Si5C2Ge3 (space group No. 160) (+4.5% [11-20]/[1-100] shear strain) was studied in GFN1-xTB (tight binding), where its electronic DOS in a window of about ±0.2 eV centered on the Fermi energy equals 0.110 states/eV per atom.
CrFe2Rh (space group I4/mmm) was studied in r2SCAN (remark: doubtful), where its net magnetic moment μ equals 0.7 Bohr magnetons per atom.
Within PET-MAD-S 1.6 (machine-learned potential), AgCdAlTe3 (space group Cm) (+1.6% biaxial strain in the (001) plane, other dimensions held) is found to have a strain-induced change in total energy of 4.771 meV per atom and a mean biaxial stress (tension positive) of 1.428 GPa.
Within vdW-DF2, Ti2NbMoSi4 (space group No. 47) is found to have an electronic DOS in a window of about ±0.2 eV centered on the Fermi energy of 0.556 states/eV per atom.
ZrPdSi (space group No. 62) was studied in r2SCAN, where its average volume per atom equals 16 Å³ per atom.
Fe2Pt5Zn (space group I4/mmm) (spins alternating (100) planes) was studied in PBEsol+SOC, where its electronic DOS in a window of about ±0.4 eV centered on the Fermi energy equals 0.914 states/eV per atom, its maximum site-projected spin moment equals 2.931 μ_B and its magnitude of the largest atomic orbital magnetic moment equals 0.058 μ_B.
ZrV3O6 (space group R-3) (on the lattice of ZrNb3O6) was studied in PBEsol+DMFT, where its largest screened d-shell local moment in the paramagnetic phase equals 1.951 μ_B and its largest instantaneous d-shell magnetic moment equals 2.224 μ_B.
Within LAK, Zr3N4 (space group R-3m) is found to have a computed bandgap of 1.5 eV. When Zr3N4 (phase not stated) is measured, the band gap is 2.2 eV (approximate value).
Within r2SCAN+SOC, magnesium telluride (space group No. 136) (ε_[100] = -1%, uniaxial) is found to have a strain-induced change in total energy of -0.106 meV per atom and a longitudinal stress in uniaxial tension (+) or compression (−) of 0.051 GPa.
Within r2SCAN, Fe3Al (space group I4/mmm) (no spin) is found to have a computed bandgap of 0.0 eV. In the lab, Fe3Al (Fm-3m) shows a band gap of 0 eV (metallic, no gap).
Within PBEsol, VCrPt2 (space group P4/mmm) is found to have a computed bandgap of 0.0 eV.
Within EAM (force field), TaW7 (space group No. 71) is found to have an average volume per atom of 16 Å³ per atom.
SeS2 (space group R-3m) was studied in rev-vdW-DF2, where its average volume per atom equals 21 Å³ per atom.
tetragonal CHN (at a pressure of 1 GPa) was studied in r2SCAN+rVV10, where its electron band mass equals 1.48 mₑ.
A15 wolfram (ε_[110] = -1%, uniaxial) was studied in PBEsol, where its average volume per atom equals 16 Å³ per atom. In the lab, unstrained W (Pm-3n) shows a volume of 16.42 Å³/atom (diffraction).
PtRhNiAl3 (space group P4mm) (-2.4% uniaxial strain along [110]) was studied in SevenNet-l3i5 (machine-learned potential), where its average volume per atom equals 14 Å³ per atom.
Within HSE06, Cs4Rb4ZnHgBi4 (space group No. 12) is found to have an electron band mass of 0.24 mₑ.
Within PBEsol+SOC, NpCo2 (space group No. 227) is found to have a net magnetic moment μ of 0.6 Bohr magnetons per atom.
InAl2B2BiSb4 (space group No. 44) was studied in PET-MAD-S 1.6 (machine-learned potential), where its average volume per atom equals 26 Å³ per atom.
Within HSE06, SrMg5P4 (space group P-3m1) is found to have a computed minimum direct band gap of 2.652 eV.
Zr5S4 (space group No. 87) (at a pressure of 5 GPa) was studied in r2SCAN, where its ΔV/V equals -4.746 %.
MgCd2Y3Au2Ag (space group No. 38) (Amm2 configuration, 67% heteroatomic pairs) was studied in r2SCAN, where its computed bandgap equals 0.0 eV.
Within BEEF-vdW, AgAu8In3 (space group No. 160) (remark: doubtful: it includes the strain energy of another functional's geometry) is found to have a heat of formation of 0.0 eV/atom.
Al2TeSe4 (space group No. 12) was studied in SCAN, where its computed bandgap equals 1.5 eV.